Relaxed structures from a DFT study of interstitial Al in ZrSiO4 (I41/amd)

They can include metastable forms and reference structures, such as a clean host or a free molecule. Learned potentials proposed many of the starting structures, and made any amorphous part.

A periodic cell (AlO64Si16Zr16, charge -1, net moment 2 μB), relaxed in HSE06 with forces of up to 0.11 eV/Å left:
97
Lattice="6.6226 -6.6226 5.988 6.6226 6.6226 5.988 -6.6226 -6.6226 5.988" pbc="T T T"
O -1.257 -1.603 2.73
O 1.172 -1.602 2.751
Si -0.04 -1.619 3.812
Zr 3.31 1.664 3.756
O 3.268 -2.859 4.145
O 3.263 -0.418 4.139
O -0.054 -2.847 4.86
O -0.049 -0.406 4.871
Si 3.258 -1.635 5.194
Zr 0.03 -4.965 5.266
O 4.437 1.681 5.645
O -4.515 -4.97 5.659
O -2.078 -4.998 5.686
O 2.114 -4.909 5.669
O 4.539 -4.931 5.675
O 2.047 1.672 5.695
O 2.05 -1.632 6.285
O 4.474 -1.634 6.25
Si -3.309 -4.969 6.744
Si 3.322 -4.94 6.744
Zr 6.607 -1.638 6.743
Si 3.272 1.695 6.741
Zr -0.063 -1.634 6.754
Zr 6.563 5.052 6.88
O 6.69 -3.74 7.133
O 0.019 -6.168 7.186
O 6.617 -6.144 7.208
O 0.011 -3.727 7.191
O 6.635 0.465 7.194
O 6.552 2.929 7.19
O -3.354 -6.182 7.811
O 3.346 -6.193 7.774
O -3.324 -3.742 7.813
O 3.29 -3.718 7.805
O 3.289 0.465 7.788
O 3.306 2.891 7.841
Zr 3.284 -1.607 8.103
Zr -3.346 -8.258 8.208
Si 6.626 1.697 8.244
Zr 3.287 -8.27 8.285
Si -0.009 -4.952 8.262
Si 6.677 -4.902 8.256
O 5.387 -1.691 8.449
O -1.232 -8.274 8.678
O 1.201 -8.3 8.679
O -1.259 -1.642 8.703
O 1.211 -1.571 8.653
O 7.729 -1.635 8.711
O -1.275 -4.958 9.271
O 1.174 -4.99 9.349
O 7.891 -4.962 9.315
O 5.497 -4.835 9.336
O 5.421 1.642 9.337
O 7.862 1.757 9.297
Si -0.029 -8.311 9.75
Zr 3.376 -5.02 9.69
Si -0.017 -1.535 9.71
Zr 3.316 1.661 9.732
Si 6.407 -1.606 9.828
Zr 9.936 1.676 9.76
O 3.365 -0.386 10.095
O 3.31 -9.52 10.196
O 3.235 -7.114 10.189
O 3.372 -2.774 10.235
O 9.886 -2.85 10.17
O 9.912 -0.419 10.196
O 0.234 -2.8 10.745
O -0.013 -9.543 10.794
O -0.015 -7.14 10.84
Si 4.35 -1.486 10.812
O -0.035 -0.397 10.847
O 6.891 -0.344 10.844
O 6.806 -2.864 10.877
Zr 0.016 -11.566 11.247
Zr -0.084 -5.037 11.231
Zr 6.646 -4.907 11.241
Al 1.942 -3.014 11.223
Si 3.284 -8.305 11.27
Si 9.924 -1.645 11.256
O 4.58 -5.021 11.687
O 2.165 -4.711 11.753
O 4.495 -8.273 12.345
O 11.173 -1.689 12.291
O 2.076 -8.305 12.354
O 4.53 -1.566 12.422
O 8.762 -1.647 12.386
O 1.96 -1.822 12.454
Si 3.423 -4.971 12.793
Zr 6.685 -1.637 12.781
O 6.614 -6.182 13.187
O 6.608 -3.734 13.195
O 3.274 -6.197 13.82
O 3.442 -3.752 13.845
Si 6.618 -4.963 14.248
Zr 3.175 -8.291 14.279
O 5.403 -4.99 15.322
O 7.842 -4.968 15.311

A periodic cell (AlO64Si16Zr16, charge -2, net moment 1 μB), relaxed in HSE06 with forces of up to 0.14 eV/Å left:
97
Lattice="6.6226 -6.6226 5.988 6.6226 6.6226 5.988 -6.6226 -6.6226 5.988" pbc="T T T"
O 1.201 -1.496 2.626
O -1.229 -1.701 2.662
Si -0.005 -1.551 3.695
Zr 3.304 1.718 3.691
O 3.179 -2.913 3.977
O 3.42 -0.4 4.057
O 0.255 -2.797 4.734
O -0.078 -0.382 4.792
Zr 0.154 -5.055 5.297
Al 2.057 -2.994 5.299
O -2.079 -4.967 5.647
O 4.445 -4.977 5.633
O 2.081 1.798 5.632
O -4.542 -4.988 5.671
Si 3.506 -0.584 5.668
O 4.624 1.97 5.657
O 2.056 -5.906 5.801
O 2.177 -1.482 6.231
O 4.561 -1.626 6.39
Si 3.159 -5.09 6.675
Si -3.295 -4.996 6.71
Si 3.375 1.449 6.668
Zr 6.633 4.971 6.725
Zr 6.617 -1.653 6.759
Zr -0.046 -1.607 6.778
O 6.566 -6.174 7.139
O -0.013 -3.834 7.13
O 6.609 -3.748 7.149
O -0.114 -6.261 7.226
O 6.568 0.455 7.166
O 6.724 2.897 7.206
O -3.289 -6.2 7.783
O -3.332 -3.772 7.793
O 3.201 -3.821 7.785
O 3.351 2.743 7.805
O 3.406 -6.227 7.88
O 3.28 0.405 8.039
Zr 3.3 -8.391 8.205
Si -0.034 -5.002 8.236
Si 6.601 -4.964 8.223
Zr -3.292 -8.322 8.265
Zr 3.331 -1.727 8.35
Si 6.642 1.661 8.255
O -1.209 -8.328 8.665
O 1.218 -8.271 8.678
O -1.204 -1.685 8.686
O 1.25 -1.669 8.683
O 5.412 -1.713 8.691
O 7.837 -1.646 8.656
O 1.192 -5.014 9.302
O 7.837 -4.986 9.269
O -1.232 -4.926 9.316
O 5.402 -4.925 9.3
O 7.881 1.554 9.305
O 5.464 1.69 9.355
Si -0.013 -8.276 9.745
Zr 3.315 -5.052 9.694
Si 0.024 -1.652 9.738
Si 6.635 -1.686 9.746
Zr 3.342 1.626 9.746
Zr 9.952 1.594 9.7
O 3.273 -9.522 10.124
O 9.906 -2.865 10.097
O 10.024 -0.516 10.076
O 3.306 -7.108 10.156
O 3.318 -2.933 10.171
O 3.347 -0.508 10.229
O -0.007 -9.484 10.828
O -0.066 -7.052 10.813
O 0.064 -2.854 10.821
O 6.64 -2.9 10.805
O 6.579 -0.495 10.829
O 0.007 -0.43 10.804
Zr -0.03 -11.577 11.232
Si 3.274 -8.323 11.217
Zr -0.011 -4.934 11.224
Zr 6.657 -4.944 11.247
Si 9.931 -1.678 11.215
Si 3.328 -1.73 11.275
O 2.095 -5.029 11.629
O 4.542 -5.013 11.623
O 4.469 -8.372 12.289
O 2.051 -8.292 12.283
O 4.547 -1.751 12.331
O 8.739 -1.834 12.316
O 2.095 -1.703 12.318
O 11.159 -1.665 12.281
Si 3.324 -5.015 12.684
Zr 6.632 -1.67 12.736
O 6.693 -6.104 13.155
O 6.608 -3.709 13.174
O 3.324 -3.804 13.743
O 3.333 -6.235 13.756
Zr 3.33 -8.302 14.201
Si 6.649 -4.924 14.241
O 5.416 -4.96 15.301
O 7.826 -4.919 15.35

A periodic cell (AlO64Si16Zr16, charge -3), relaxed in HSE06 with forces of up to 0.15 eV/Å left:
97
Lattice="6.6226 -6.6226 5.988 6.6226 6.6226 5.988 -6.6226 -6.6226 5.988" pbc="T T T"
O 1.201 -1.65 2.629
O -1.23 -1.631 2.643
Si -0.016 -1.632 3.7
Zr 3.328 1.786 3.862
O 3.289 -2.847 4.176
O 3.28 -0.403 4.161
O -0.007 -2.847 4.778
O 0.008 -0.403 4.759
Zr -0.026 -4.888 5.248
Si 3.344 -1.619 5.236
O -2.119 -4.99 5.646
O 4.501 -4.981 5.626
O -4.546 -4.915 5.683
O 2.038 -4.929 5.689
O 2.094 1.564 5.659
O 4.657 1.292 5.806
O 4.536 -1.653 6.317
O 2.096 -1.63 6.304
Si 3.293 -4.973 6.705
Zr 0.002 -1.558 6.703
Si 3.354 1.636 6.703
Zr 6.747 4.943 6.652
Si -3.321 -4.954 6.759
Zr 6.721 -1.651 6.887
O 6.635 -6.191 7.148
O -0.036 -6.141 7.166
O 6.599 -3.771 7.159
O -0.097 -3.717 7.168
O 6.738 0.446 7.218
O 6.609 2.869 7.17
O -3.311 -6.191 7.778
O 3.317 -6.189 7.772
O 3.304 -3.759 7.781
O -3.257 -3.738 7.838
O 3.221 0.447 7.829
O 3.296 2.848 7.79
Zr 3.333 -8.277 8.139
Si 6.629 -4.971 8.229
Si -0.026 -4.935 8.248
Zr 3.161 -1.649 8.214
Zr -3.322 -8.231 8.266
Si 6.621 1.666 8.256
O 1.092 -1.791 8.64
O 5.338 -1.628 8.574
O 7.938 -1.642 8.597
O 1.244 -8.274 8.743
O -1.181 -8.241 8.811
O 1.228 -4.988 9.268
O 5.406 -4.95 9.296
O 7.832 -4.943 9.313
O 5.381 1.621 9.305
O 7.806 1.759 9.345
O -1.187 -4.999 9.374
Zr 3.295 -4.941 9.702
Si -0.265 -1.714 9.682
Zr 3.26 1.639 9.714
Zr 9.914 1.633 9.682
O -1.893 -2.437 9.8
Si 0.046 -8.288 9.855
O 9.621 -0.326 10.044
O 3.321 -9.494 10.089
O 3.339 -7.045 10.119
O 3.181 -2.906 10.124
O 3.08 -0.395 10.129
Si 5.614 -1.601 10.167
Al 8.248 -1.488 10.398
O 6.712 -0.422 10.744
O 0.187 -2.89 10.845
O 6.685 -2.767 10.77
O -0.104 -0.484 10.794
O 0.027 -9.542 10.853
O 0.11 -7.072 10.898
Si 10.33 -2.608 11.116
Zr -0.018 -11.618 11.225
Si 3.326 -8.283 11.172
Zr 6.659 -4.926 11.195
Si 3.546 -1.635 11.18
Zr 0.035 -4.985 11.262
O 2.125 -4.969 11.62
O 4.561 -4.863 11.631
O 2.131 -8.309 12.249
O 4.569 -8.308 12.197
O 11.151 -1.8 12.315
O 2.212 -1.634 12.273
O 8.575 -1.634 12.291
O 4.54 -1.681 12.567
Si 3.332 -4.912 12.696
O 6.749 -6.062 13.02
Zr 6.641 -1.63 12.96
O 6.622 -3.701 13.179
O 3.334 -6.144 13.72
O 3.278 -3.734 13.805
Zr 3.423 -8.23 14.232
Si 6.62 -4.956 14.201
O 5.539 -7.68 14.337
O 5.395 -4.96 15.259
O 7.803 -4.963 15.307

A periodic cell (AlO64Si16Zr16, charge +3), relaxed in DD-RSH-CAM with forces of up to 0.16 eV/Å left:
97
Lattice="6.6226 -6.6226 5.988 6.6226 6.6226 5.988 -6.6226 -6.6226 5.988" pbc="T T T"
Al 1.654 0.149 1.501
O -1.181 -1.698 2.642
O 1.253 -1.349 2.62
Si 0.02 -1.576 3.727
Zr 3.397 1.679 3.784
O 3.335 -2.881 4.191
O 3.374 -0.467 4.161
O 0.099 -2.822 4.753
O -0.022 -0.391 4.824
Zr 0.023 -4.949 5.216
Si 3.326 -1.65 5.268
O -2.124 -4.908 5.585
O 2.092 1.649 5.589
O 2.093 -4.977 5.68
O 4.493 -4.99 5.663
O 4.523 1.68 5.654
O -4.633 -5.191 6.086
O 4.529 -1.657 6.339
O 2.109 -1.644 6.326
Zr 6.417 4.811 6.644
Zr 0.006 -1.654 6.737
Si 3.284 1.66 6.699
Si 3.296 -4.965 6.764
Si -3.18 -4.898 6.759
Zr 6.617 -1.647 6.76
O -0.034 -6.173 7.145
O -0.005 -3.759 7.134
O 6.468 -3.753 7.127
O 6.622 0.439 7.148
O 6.523 -6.207 7.173
O 6.676 2.853 7.155
O -3.216 -6.207 7.809
O 3.341 -6.173 7.837
O 3.313 -3.759 7.847
O 3.297 0.461 7.786
O 3.285 2.865 7.783
O -3.161 -3.752 7.855
Si 0.011 -4.964 8.218
Si 6.488 -4.898 8.223
Zr 3.3 -1.654 8.247
Si 6.645 1.633 8.227
Zr -3.11 -8.434 8.336
Zr 3.287 -8.265 8.262
O -1.223 -1.657 8.644
O 7.813 -1.683 8.649
O -1.143 -8.315 8.679
O 1.239 -8.257 8.656
O 5.39 -1.67 8.683
O 1.199 -1.644 8.656
O 7.942 -5.192 8.895
O -1.186 -4.99 9.319
O 1.214 -4.977 9.302
O 7.837 1.629 9.318
O 5.425 1.672 9.275
O 5.432 -4.908 9.397
Zr 3.37 1.661 9.62
Si -0.019 -1.651 9.713
Si 6.612 -1.671 9.74
Si 0.07 -8.291 9.757
Zr 3.282 -4.948 9.766
Zr 9.91 1.603 9.758
O 3.271 -9.517 10.159
O 3.325 -7.079 10.155
O 9.883 -2.88 10.154
O 3.208 -2.822 10.229
O 9.906 -0.46 10.152
O 3.329 -0.39 10.158
O 0.046 -9.503 10.817
O 0.023 -7.082 10.818
O -0.028 -2.882 10.791
O 6.659 -2.894 10.81
O -0.067 -0.468 10.82
O 6.605 -0.456 10.814
Zr -0.089 -11.567 11.198
Si 3.317 -8.293 11.229
Zr 0.02 -5.019 11.211
Si 9.86 -1.668 11.213
Si 3.287 -1.576 11.254
Zr 6.559 -4.961 11.352
O 2.092 -4.994 11.652
O 4.504 -4.951 11.694
O 2.117 -8.305 12.32
O 4.539 -8.293 12.286
O 4.487 -1.699 12.34
O 11.073 -1.693 12.291
O 8.689 -1.634 12.313
O 2.054 -1.35 12.362
Si 3.284 -4.99 12.743
Zr 6.641 -1.642 12.706
O 6.632 -6.162 13.184
O 6.644 -3.756 13.187
O 3.307 -6.183 13.821
O 3.253 -3.769 13.815
Zr 3.314 -8.269 14.209
Si 6.645 -4.962 14.27
O 5.407 -4.942 15.316
O 7.837 -4.973 15.379

A periodic cell (AlO64Si16Zr16, charge +2, net moment 1 μB), relaxed in DD-RSH-CAM with forces of up to 0.18 eV/Å left:
97
Lattice="6.6226 -6.6226 5.988 6.6226 6.6226 5.988 -6.6226 -6.6226 5.988" pbc="T T T"
Al 1.588 0.109 1.47
O -1.197 -1.698 2.688
O 1.262 -1.352 2.651
Si 0.019 -1.579 3.739
Zr 3.383 1.68 3.776
O 3.328 -2.879 4.185
O 3.379 -0.462 4.159
O 0.102 -2.826 4.767
O -0.015 -0.392 4.837
Zr 0.018 -4.953 5.223
Si 3.328 -1.649 5.26
O -2.141 -4.924 5.591
O 2.087 1.649 5.594
O 4.513 1.667 5.65
O 2.086 -4.974 5.681
O 4.48 -4.973 5.657
O -4.654 -5.211 6.074
O 4.529 -1.657 6.334
O 2.111 -1.642 6.317
Zr 0.007 -1.653 6.738
Zr 6.626 -1.639 6.748
Si 3.283 1.659 6.699
Zr 6.457 4.843 6.659
Si 3.289 -4.963 6.762
Si -3.206 -4.914 6.758
O -0.037 -6.165 7.145
O -0.011 -3.757 7.138
O 6.478 -3.706 7.143
O 6.684 2.78 7.14
O 6.45 -6.127 7.184
O 6.624 0.397 7.169
O -3.252 -6.213 7.809
O 3.325 -6.16 7.844
O -3.179 -3.757 7.844
O 3.311 -3.754 7.839
O 3.296 0.457 7.784
O 3.282 2.857 7.787
Zr 3.314 -8.263 8.235
Si 0.003 -4.961 8.223
Si 6.48 -4.858 8.236
Zr 3.308 -1.657 8.244
Si 6.646 1.61 8.227
Zr -3.118 -8.43 8.316
O -1.213 -1.645 8.637
O 1.207 -1.639 8.64
O -1.143 -8.302 8.682
O 1.248 -8.257 8.657
O 5.393 -1.666 8.688
O 7.821 -1.685 8.653
O 7.928 -5.182 8.909
O -1.203 -4.993 9.309
O 1.209 -4.972 9.3
O 7.834 1.619 9.328
O 5.428 1.655 9.286
O 5.424 -4.877 9.415
Zr 3.368 1.66 9.62
Si 6.619 -1.668 9.739
Si -0.006 -1.645 9.712
Si 0.075 -8.28 9.755
Zr 3.275 -4.96 9.761
Zr 9.906 1.605 9.758
O 9.883 -2.875 10.148
O 9.9 -0.46 10.143
O 3.274 -9.527 10.166
O 3.328 -7.08 10.158
O 3.241 -2.836 10.215
O 3.341 -0.402 10.158
O -0.013 -2.893 10.746
O 0.046 -9.499 10.809
O 0.029 -7.073 10.816
O 6.667 -2.896 10.803
O 6.605 -0.452 10.811
O -0.03 -0.439 10.79
Zr -0.1 -11.574 11.209
Si 3.324 -8.298 11.226
Zr 0.012 -4.982 11.231
Si 9.854 -1.663 11.218
Si 3.335 -1.597 11.249
Zr 6.56 -4.957 11.347
O 2.099 -4.998 11.646
O 4.506 -4.96 11.702
O 2.125 -8.312 12.318
O 4.543 -8.294 12.285
O 4.549 -1.707 12.319
O 11.012 -1.663 12.317
O 8.656 -1.636 12.292
O 2.164 -1.405 12.392
Si 3.282 -4.995 12.742
Zr 6.651 -1.64 12.72
O 6.636 -6.159 13.188
O 6.642 -3.758 13.188
O 3.299 -6.187 13.82
O 3.262 -3.779 13.816
Zr 3.318 -8.273 14.212
Si 6.646 -4.961 14.274
O 5.405 -4.941 15.314
O 7.841 -4.963 15.377

A periodic cell (AlO64Si16Zr16, charge +1), relaxed in DD-RSH-CAM with forces of up to 0.19 eV/Å left:
97
Lattice="6.6226 -6.6226 5.988 6.6226 6.6226 5.988 -6.6226 -6.6226 5.988" pbc="T T T"
O -1.199 -1.662 2.64
O 1.207 -1.654 2.698
Si -0.014 -1.639 3.733
Zr 3.321 1.712 3.711
O 3.303 -2.829 4.234
O 3.312 -0.416 4.189
O -0.012 -2.843 4.817
O 0.009 -0.449 4.805
Zr 0.145 -4.834 5.21
Si 3.311 -1.614 5.285
O 2.133 -4.975 5.647
O 4.553 -4.964 5.648
O -4.499 -4.941 5.607
O 2.092 1.712 5.593
O 4.524 1.705 5.597
O -2.076 -5.237 5.714
O 2.09 -1.629 6.333
O 4.525 -1.619 6.338
Si 3.305 1.695 6.644
Si -3.369 -4.967 6.744
Si 3.354 -4.95 6.718
Zr 6.625 -1.66 6.71
Zr 6.652 4.951 6.717
Zr 0.007 -1.63 6.753
O 0.014 -6.222 7.087
O 6.652 -6.187 7.13
O 0.012 -3.784 7.117
O 6.658 -3.762 7.125
O 6.662 2.849 7.143
O 6.568 0.425 7.169
O 3.283 0.498 7.707
O 3.288 2.91 7.73
O -3.358 -6.183 7.805
O 3.336 -6.182 7.77
O 3.317 -3.753 7.781
O -3.276 -3.732 7.752
Zr 3.363 -8.255 8.199
Si 0.002 -5.015 8.182
Si 6.64 -4.971 8.195
Zr 3.308 -1.625 8.244
Si 6.612 1.648 8.223
Zr -3.353 -8.253 8.383
O -1.19 -8.287 8.625
O 1.228 -8.333 8.646
O 5.426 -1.757 8.633
O -1.191 -1.651 8.64
O 1.214 -1.637 8.637
O 7.857 -1.609 8.653
O -1.206 -5.001 9.25
O 1.216 -5.021 9.242
O 5.424 -4.97 9.257
O 7.842 -4.961 9.268
O 7.819 1.638 9.32
O 5.413 1.713 9.317
Zr 3.231 1.731 9.55
Si 0 -8.305 9.721
Zr 3.314 -5.031 9.664
Si 0.021 -1.667 9.723
Si 6.638 -1.73 9.677
Zr 9.975 1.658 9.696
O 3.262 -2.864 10.039
O 3.453 -0.294 9.961
O 3.368 -9.501 10.147
O 3.323 -7.113 10.071
O 9.945 -2.838 10.1
O 9.954 -0.431 10.109
O 6.361 -0.451 10.726
O -0.004 -9.509 10.789
O -0.016 -7.099 10.786
O 0.05 -2.887 10.783
O 6.681 -2.859 10.815
O 0.027 -0.466 10.803
Zr 0.01 -11.61 11.218
Si 3.324 -8.27 11.203
Zr 0.03 -5.005 11.191
Zr 6.599 -5.009 11.168
Si 9.962 -1.643 11.178
Al 4.638 -0.293 11.153
O 2.056 -5.183 11.588
O 4.572 -5.146 11.583
Si 3.22 -2.688 11.645
O 4.531 -1.665 12.206
O 8.731 -1.609 12.247
O 2.111 -8.262 12.269
O 4.533 -8.251 12.279
O 11.154 -1.655 12.269
O 2.111 -1.733 12.374
Si 3.316 -4.749 12.626
Zr 6.739 -1.759 12.794
O 6.646 -6.192 13.123
O 6.571 -3.785 13.137
O 3.32 -6.067 13.742
O 3.37 -3.744 14.014
Zr 3.335 -8.157 14.158
Si 6.595 -5.003 14.199
O 7.819 -4.951 15.245
O 5.436 -5.021 15.309

A periodic cell (AlO64Si16Zr16, net moment 1 μB), relaxed in DD-RSH-CAM with forces of up to 0.13 eV/Å left:
97
Lattice="6.6226 -6.6226 5.988 6.6226 6.6226 5.988 -6.6226 -6.6226 5.988" pbc="T T T"
O -1.195 -1.654 2.634
O 1.209 -1.638 2.685
Si -0.007 -1.622 3.735
Zr 3.312 1.715 3.715
O 3.317 -2.812 4.23
O 3.312 -0.412 4.193
O 0.004 -2.773 4.834
O 0.012 -0.406 4.779
Zr 0.098 -4.88 5.208
Si 3.317 -1.609 5.291
O 2.204 -4.964 5.632
O -4.542 -4.936 5.616
O 2.09 1.714 5.597
O 4.522 1.706 5.605
O -2.156 -5.215 5.711
O 4.596 -4.964 5.669
O 2.103 -1.618 6.343
O 4.534 -1.616 6.338
Si 3.372 -4.947 6.715
Zr 0.015 -1.669 6.727
Zr 6.629 -1.667 6.704
Si 3.301 1.697 6.65
Zr 6.659 4.954 6.715
Si -3.411 -4.964 6.751
O -0.016 -6.256 7.134
O 6.652 -6.192 7.133
O 6.66 -3.761 7.127
O 6.567 0.42 7.146
O 6.649 2.852 7.121
O 0.013 -3.774 7.173
O 3.275 0.497 7.709
O 3.281 2.916 7.729
O -3.38 -6.176 7.819
O 3.347 -6.179 7.779
O 3.336 -3.757 7.795
O -3.301 -3.73 7.762
Zr 3.368 -8.253 8.201
Si -0.006 -5.021 8.196
Si 6.639 -4.972 8.194
Si 6.608 1.646 8.205
Zr 3.315 -1.625 8.253
Zr -3.351 -8.253 8.382
O -1.19 -8.297 8.626
O 1.229 -8.336 8.641
O 5.439 -1.775 8.622
O -1.193 -1.652 8.64
O 1.225 -1.636 8.643
O 7.863 -1.633 8.645
O -1.215 -5.006 9.269
O 1.216 -5.035 9.254
O 5.422 -4.972 9.252
O 7.842 -4.96 9.266
O 7.826 1.642 9.262
O 5.378 1.699 9.258
Zr 3.235 1.729 9.555
Si 0.002 -8.307 9.716
Zr 3.315 -5.024 9.67
Si 6.647 -1.774 9.672
Si 0.023 -1.669 9.714
Zr 9.94 1.665 9.719
O 3.27 -2.862 10.044
O 3.487 -0.292 9.965
O 3.362 -9.497 10.146
O 3.324 -7.112 10.071
O 9.945 -2.84 10.112
O 9.96 -0.434 10.107
O 6.394 -0.532 10.734
O 0.002 -9.508 10.785
O -0.014 -7.102 10.779
O 0.046 -2.889 10.775
O 6.688 -2.905 10.807
O 0.026 -0.472 10.801
Zr 0.001 -11.61 11.207
Si 3.325 -8.269 11.202
Zr 0.03 -5.009 11.188
Zr 6.594 -5.013 11.18
Si 9.962 -1.638 11.181
Al 4.689 -0.254 11.152
O 2.055 -5.162 11.593
O 4.565 -5.144 11.582
Si 3.24 -2.668 11.648
O 4.536 -1.637 12.207
O 2.109 -8.259 12.263
O 4.527 -8.244 12.281
O 11.155 -1.651 12.269
O 8.731 -1.614 12.25
O 2.113 -1.73 12.37
Si 3.317 -4.741 12.632
Zr 6.733 -1.756 12.786
O 6.641 -6.202 13.121
O 6.566 -3.784 13.142
O 3.321 -6.069 13.737
O 3.36 -3.739 14.017
Zr 3.341 -8.147 14.157
Si 6.588 -5.012 14.197
O 7.819 -4.96 15.237
O 5.427 -5.024 15.305

A periodic cell (AlO64Si16Zr16, charge -1, net moment 2 μB), relaxed in DD-RSH-CAM:
97
Lattice="6.6226 -6.6226 5.988 6.6226 6.6226 5.988 -6.6226 -6.6226 5.988" pbc="T T T"
O -1.255 -1.606 2.737
O 1.16 -1.594 2.763
Si -0.044 -1.619 3.82
Zr 3.31 1.667 3.753
O 3.266 -2.849 4.143
O 3.266 -0.424 4.134
O -0.053 -2.839 4.865
O -0.054 -0.415 4.878
Si 3.259 -1.632 5.19
Zr 0.029 -4.97 5.267
O 4.426 1.681 5.642
O -4.508 -4.972 5.659
O -2.085 -4.99 5.688
O 2.121 -4.917 5.666
O 4.53 -4.935 5.67
O 2.049 1.677 5.696
O 4.465 -1.631 6.247
O 2.059 -1.626 6.28
Si -3.309 -4.968 6.742
Si 3.323 -4.94 6.741
Zr 6.61 -1.64 6.748
Si 3.268 1.698 6.738
Zr -0.065 -1.635 6.757
Zr 6.557 5.054 6.897
O 6.686 -3.749 7.134
O 0.022 -6.162 7.186
O 6.619 -6.139 7.21
O 0.013 -3.737 7.191
O 6.632 0.476 7.192
O 6.556 2.924 7.196
O -3.352 -6.175 7.806
O 3.347 -6.182 7.776
O -3.328 -3.749 7.813
O 3.296 -3.723 7.797
O 3.285 0.475 7.78
O 3.303 2.887 7.838
Zr 3.286 -1.601 8.089
Zr -3.344 -8.254 8.206
Si 6.626 1.696 8.245
Zr 3.282 -8.269 8.286
Si -0.009 -4.954 8.26
Si 6.68 -4.904 8.255
O 5.395 -1.687 8.441
O 1.209 -1.566 8.645
O -1.222 -8.278 8.675
O 1.195 -8.299 8.68
O -1.24 -1.647 8.706
O 7.725 -1.64 8.71
O -1.271 -4.96 9.265
O 7.89 -4.959 9.309
O 5.509 -4.849 9.338
O 5.428 1.65 9.336
O 7.853 1.748 9.299
O 1.162 -4.99 9.351
Si -0.03 -8.316 9.749
Zr 3.377 -5.022 9.685
Si -0.002 -1.539 9.711
Zr 3.318 1.661 9.732
Si 6.406 -1.619 9.824
Zr 9.933 1.676 9.759
O 3.391 -0.385 10.084
O 3.306 -9.516 10.2
O 3.242 -7.126 10.188
O 3.341 -2.767 10.246
O 9.895 -2.839 10.169
O 9.914 -0.427 10.191
O 0.263 -2.795 10.744
O -0.01 -9.543 10.789
O -0.019 -7.156 10.841
Si 4.336 -1.502 10.807
O -0.029 -0.404 10.841
O 6.86 -0.358 10.845
O 6.804 -2.864 10.881
Zr 0.015 -11.568 11.245
Zr -0.089 -5.045 11.227
Zr 6.645 -4.909 11.243
Si 3.287 -8.306 11.271
Al 1.944 -3.003 11.254
Si 9.926 -1.641 11.255
O 4.574 -5.014 11.693
O 2.176 -4.691 11.748
O 4.489 -8.277 12.347
O 11.165 -1.682 12.292
O 2.084 -8.302 12.354
O 4.526 -1.567 12.411
O 8.769 -1.644 12.382
O 1.953 -1.824 12.48
Si 3.421 -4.963 12.792
Zr 6.687 -1.637 12.781
O 6.614 -6.174 13.19
O 6.615 -3.742 13.199
O 3.272 -6.185 13.815
O 3.436 -3.756 13.847
Si 6.619 -4.964 14.25
Zr 3.177 -8.288 14.28
O 5.409 -4.988 15.32
O 7.836 -4.972 15.312

A periodic cell (AlO64Si16Zr16, charge -2, net moment 1 μB), relaxed in DD-RSH-CAM with forces of up to 0.14 eV/Å left:
97
Lattice="6.6226 -6.6226 5.988 6.6226 6.6226 5.988 -6.6226 -6.6226 5.988" pbc="T T T"
O -1.229 -1.683 2.646
O 1.189 -1.499 2.626
Si -0.023 -1.516 3.681
Zr 3.31 1.72 3.683
O 3.182 -2.905 3.958
O 3.415 -0.396 4.063
O 0.202 -2.747 4.722
O -0.076 -0.35 4.77
Al 1.983 -2.988 5.196
Zr 0.182 -5.048 5.3
O -2.102 -4.966 5.642
O 4.442 -4.979 5.636
O 2.083 1.815 5.624
O -4.54 -4.982 5.674
Si 3.466 -0.612 5.665
O 4.609 1.91 5.651
O 2.069 -5.815 5.914
O 2.168 -1.542 6.198
O 4.551 -1.593 6.408
Si 3.258 -5.156 6.748
Si -3.297 -4.987 6.71
Si 3.353 1.428 6.667
Zr 6.633 4.968 6.723
Zr 6.611 -1.652 6.754
Zr -0.061 -1.595 6.781
O 6.572 -6.161 7.141
O 0.007 -3.838 7.133
O 6.598 -3.752 7.143
O -0.114 -6.261 7.236
O 6.576 0.456 7.154
O 6.705 2.885 7.199
O -3.296 -6.185 7.784
O 3.207 -3.858 7.765
O -3.32 -3.771 7.792
O 3.346 2.725 7.795
O 3.492 -6.266 7.92
O 3.277 0.397 8.047
Zr 3.302 -8.421 8.208
Si -0.019 -5.003 8.233
Si 6.604 -4.955 8.222
Si 6.632 1.652 8.245
Zr -3.285 -8.312 8.262
Zr 3.334 -1.731 8.356
O 7.827 -1.666 8.648
O -1.204 -8.315 8.666
O 1.213 -8.284 8.681
O -1.202 -1.662 8.697
O 1.245 -1.675 8.686
O 5.417 -1.7 8.706
O 1.199 -5.019 9.302
O 7.836 -4.963 9.261
O -1.214 -4.923 9.311
O 5.412 -4.911 9.3
O 7.873 1.545 9.279
O 5.457 1.67 9.334
Si -0.013 -8.277 9.743
Zr 3.323 -5.066 9.72
Si 0.026 -1.652 9.741
Si 6.643 -1.685 9.748
Zr 3.352 1.617 9.745
Zr 9.943 1.606 9.689
O 3.284 -9.521 10.126
O 9.923 -2.859 10.097
O 9.974 -0.51 10.096
O 3.289 -7.12 10.174
O 3.326 -2.932 10.17
O 3.335 -0.526 10.227
O -0.021 -9.478 10.824
O -0.051 -7.061 10.808
O 0.055 -2.851 10.818
O 6.633 -2.89 10.808
O 6.643 -0.506 10.832
O 0.019 -0.441 10.811
Zr -0.018 -11.575 11.227
Si 3.264 -8.331 11.224
Zr -0.016 -4.94 11.22
Zr 6.662 -4.929 11.248
Si 9.934 -1.684 11.214
Si 3.33 -1.737 11.275
O 2.103 -5.024 11.632
O 4.53 -5.019 11.622
O 4.447 -8.355 12.3
O 2.047 -8.314 12.283
O 8.753 -1.812 12.318
O 2.108 -1.717 12.32
O 4.543 -1.737 12.326
O 11.159 -1.673 12.269
Si 3.323 -5.018 12.688
Zr 6.638 -1.658 12.738
O 6.691 -6.082 13.153
O 6.606 -3.701 13.182
O 3.339 -3.81 13.736
O 3.324 -6.231 13.758
Zr 3.321 -8.297 14.207
Si 6.645 -4.914 14.242
O 5.423 -4.959 15.306
O 7.818 -4.917 15.349
